DFT results

Calculations on rhombohedral ordered NaCl0.8Br0.2 (R-3m, No. 166) (+2.4% biaxial strain parallel to (0001), zero out-of-plane strain) with PET-MAD-S 1.6+D3(BJ) (machine-learned potential) yield an energy difference ΔE with respect to the unstrained lattice of 4.905 meV per atom and an average of the two in-plane principal stresses (tension taken as positive) of 1.401 GPa.
With MACE-MPA-0 (machine-learned potential), we obtain for trigonal Ga5AlP6 (P3m1, No. 156) (uniaxially strained by +1% along [1-100]) an energy difference ΔE with respect to the unstrained lattice of 0.720 meV per atom and a uniaxial stress (tension positive) of 1.106 GPa.
Calculations on tetragonal Ti2Ni (I4/mcm, No. 140) with DFT (LDA) yield a volume per atom of 13.9 Å^3/atom. In experiments on Ti2Ni (Fd-3m), the volume is 15.11 Å³/atom (diffraction).
With DFT-PBEsol, we obtain for BaSrZr2O6 (Pmm2) (-3% uniaxial strain along [001]) (remark: doubtful) a smallest first-neighbour distance of oxygen of 2.024 Å and a longest O–X distance (X = first-shell neighbor) of 2.113 Å.
Calculations on hexagonal Li2GaBC2 (P-6m2, No. 187) with DFT-PBEsol (remark: doubtful) yield a formation energy of 0.27 eV per atom.
Calculations on orthorhombic Ca2MnZn2Ga9 (C222, No. 21) with DFT-PBE yield a volume per atom of 18.9 Å^3/atom.
Calculations on B20 cobalt monosilicide (P213, No. 198) (uniaxially strained by -4.5% along [110]) with DFT-PBEsol yield a theoretical density of 6.988 g/cm3, a mean nearest-neighbor separation of 2.260 Å, a smallest first-neighbour distance of silicon of 2.248 Å and a longest Si–X distance (X = first-shell neighbor) of 2.748 Å. When unstrained CoSi (P213) is measured, the density is 6.57 g/cm³.
With DFT-r2SCAN, we obtain for monoclinic Sn3TeSSe4 (Cm, No. 8) (using the Pt3TeSSe4 cell parameters) an average DOS within approximately ±0.2 eV of the Fermi level of 0.245 states/eV per atom.
With PW91, we obtain for tetragonal FeCoNi6 (P4/mmm, No. 123) a magnetization M of 1.04 Bohr magnetons per atom.
Calculations on rhombohedral Pb5Zr3Hf2O15 (R3m, No. 160) with MACE-MPA-0 (machine-learned potential) yield a volume per atom of 15.1 Å^3/atom.
With DFT (LDA), we obtain for trigonal Pt3SSe5 (P3m1, No. 156) (remark: doubtful: it includes the strain energy of another functional's geometry) a formation energy of -0.43 eV per atom.
Calculations on tetragonal ordered Ge0.25Sn0.75O (P4/mmm, No. 123) with rev-vdW-DF2 yield a theoretical density of 6.458 g/cm3, a mean nearest-neighbor separation of 2.384 Å, a length of lattice vector a of 3.536 Å, a cell length c of 10.13 Å and an average Ge-site bond length (2 nearest neighbors) of 2.288 Å.